hexagonal OsO₃ (space group P6/mmm, no. 191) was studied in HSE06, where its volume equals 10.1 A^3/atom.
tetragonal CrPd₃ (space group I4/mmm, no. 139) (-0.8% biaxial strain in the (001) plane) was studied in SevenNet-l3i5 (machine-learned potential), where its strain energy per atom equals 0.977 meV/atom and its direction-averaged in-plane stress σ_ip (positive for tension) equals -1.348 GPa.
Within rev-vdW-DF2, Hf3ZrS8 (space group P2/m) is found to have a volume of 22.9 A^3/atom.
Within PBEsol, tetragonal UCu₂Si₂ (space group P4/nmm, no. 129) (+1% biaxial strain in the (100) plane) is found to have a density of states within about 0.2 eV of the Fermi energy of 1.558 states/eV per atom, a spin polarization P close to the Fermi level of 79.33 %, a largest single-site spin moment (m_max) of 1.909 μB, a strain energy per atom of 1.971 meV/atom and a direction-averaged in-plane stress σ_ip (positive for tension) of 1.988 GPa. Experiment gives unstrained UCu2Si2 (I4/mmm) an ordered moment of 2 μB (for U, neutron powder diffraction).